First-principles data

NaH in Fm-3m by DFT-PBEsol -> calculated direct band gap 4.515 eV
orthorhombic Mg2Ag3VO6 in Fddd by DFT-r2SCAN -> highest spin moment of any atom 0.000 μB
rhombohedral Mn2Co4InAl in R-3m by DFT (LDA) -> density of states N(E) averaged over approximately EF ± 0.2 eV 0.682 states/eV per atom, spin polarisation of the electronic states near the Fermi level 65.66 %, highest spin moment of any atom 2.629 μB
tetragonal Sc3GaN4 in P4/mmm by SevenNet-0 (machine-learned potential) -> single-crystal elastic constant C44 122.9 GPa, νH 0.267, longitudinal wave speed cL in a polycrystal 8.946 km s⁻¹, isotropic aggregate VS 5.047 km s⁻¹, Debye characteristic temperature from elastic data 750.6 K
PdPtAsI, two-dimensional crystal, biaxially strained in plane by +2% by DFT-PBEsol -> density of states N(E) averaged over approximately EF ± 0.2 eV 0.375 states/eV per atom, E_strain 9.653 meV/atom, average in-plane stress (tensile positive) 2.350 N/m
ferroelectric orthorhombic HfO2 by DFT-PBE -> energy difference ΔE with respect to the P21/c phase 28.09 meV/atom
cubic Ni21Ga2B6 in Fm-3m by DFT-PBE -> formation energy from the elements -0.30 eV/atom
hexagonal Lu2CoGa3 in P63/mmc by DFT-PBE -> average volume per atom 18.4 A^3/atom [expt.: volume = 18.46 Å³/atom (diffraction)]
triclinic CaCuV4O12 in P-1, under biaxial strain of -1.5% in the (001) plane by DFT-PBE -> longest O–X distance (X = first-shell neighbor) 2.334 Å, strain along the (001) plane normal 0.627 %
CaGa2As2 in R-3m by PET-MAD-S 1.6 (machine-learned potential) -> average volume per atom 23.0 A^3/atom
Ta2TiCrO8 in Imm2 by PET-OMat-S (machine-learned potential) (remark: without LO-TO splitting) -> top zone-centre optical mode 774 cm^-1
trigonal PtSiCSn in P3m1, 12 GPa by rev-vdW-DF2 -> density of states N(E) averaged over approximately EF ± 0.2 eV 0.282 states/eV per atom
WGeSi in Cm by DFT-PBE -> cell parameter a 12.75 Å, cell parameter along the b axis 3.288 Å, lattice parameter c 8.074 Å, volumetric mass density 10.81 g/cc, average nearest-neighbor distance 2.628 Å, angle between the a and c axes of the conventional cell 129.3 degrees
SnSiO4 in Cmmm, +4.5% shear strain between [001] and [010] by HSE06@PBE -> calculated bandgap energy 4.16 eV
CuAlTe2 in I-42d, +2.4% uniaxial strain along [110] by SevenNet-l3i5 (machine-learned potential) -> average volume per atom 28.2 A^3/atom
trigonal ScGe2SbTe5 in P3m1, -0.5% uniaxial strain parallel to [11-20] by PBE+D2 (remark: doubtful) -> electron band mass 0.56 mₑ
orthorhombic Si4C3Ge in Pmm2 by SCAN -> density of states N(E) averaged over approximately EF ± 0.2 eV 0.107 states/eV per atom
trigonal HgZnS2 in P3m1, +1.6% uniaxial strain parallel to [0001] by PW91 -> average volume per atom 23.1 A^3/atom
cubic MgCd2TeO6 in Fm-3m by SevenNet-l3i5 (machine-learned potential) -> formation energy from the elements -1.24 eV/atom
Na2ZnTaO4 in P-6m2 by DFT-PBE -> average volume per atom 14.4 A^3/atom
LiMnSb2 in P4/nmm, on the lattice of MgMnSb2 by DFT-PBEsol -> highest spin moment of any atom 3.258 μB
trigonal NaLiS2 in P3m1, under biaxial strain of -0.75% in the (0001) plane by DFT-PBEsol -> electron band mass 0.47 mₑ
SnSSe, two-dimensional crystal by DFT-PBE (remark: doubtful) -> ionization energy 6.07 eV
rhombohedral SiSn in R3m by DFT-r2SCAN -> average volume per atom 27.1 A^3/atom